| Compound | Symmetry | Case | Method | Remark | Cell volume per atom [Å³/atom] | expt. |
|---|---|---|---|---|---|---|
| W$_4$SSe$_6$Te | Cm | - | PET-OMat-S+D3(BJ) (machine-learned potential) | - | 20 | - |
| TiNbCu$_6$ | Pmm2 | - | DFT-PBEsol | - | 13 | - |
| PbCd$_5$S$_2$Se$_4$ | Cm | under uniaxial strain of -0.75% in the [010] direction | DFT (r2SCAN) | - | 29 | - |
| PZT 50/50 | I4/m | (001) in-plane biaxial strain of -1.2% | MACE-MPA-0 (machine-learned potential) | - | 13 | - |
| body-centered cubic nickel | - | - | DFT (LDA) | - | 10 | Ni (Fm-3m): volume 10.94 Å³/atom (diffraction) |
| titanium nitride | - | under uniaxial strain of -0.5% in the [110] direction | DFT (r2SCAN) | - | 10 | unstrained TiN (Fm-3m): volume 9.49 Å³/atom (diffraction) |
| ordered CoGe$_{0.4}$Si$_{0.6}$ | P4/mmm | - | DFT-PBE | - | 12 | - |
| InAlO$_3$ | P6$_3$/mmc | - | DFT-PBE | - | 11 | - |
| NbVSe$_4$ | Cmmm | - | DFT-PBE | not the ground state | 23 | - |
| α-tin monoxide | - | (001) in-plane biaxial strain of -2% | PBE+D3(BJ) | - | 17 | unstrained SnO (P4/nmm): volume 18.13 Å³/atom (296 K, diffraction) |
| PtNi$_4$Si$_{10}$ | Immm | - | DFT (r2SCAN) | - | 14 | - |
| Be$_2$NiAgAl$_2$ | Pm | P = 12 GPa | DFT-PBE | - | 12 | - |
| Ho3Fe6Al2 | Im-3m | - | DFT-PBE | - | 16 | - |
| MgLaScO$_4$ | I4mm | P = 4 GPa | DFT-PBE | - | 12 | - |
| ferroelectric lithium niobate | - | - | DFT (LDA) | - | 10 | volume 10.61 Å³/atom (293 K, diffraction) |
| ScPtNiSi$_2$ | I4mm | - | DFT-PBEsol | - | 15 | - |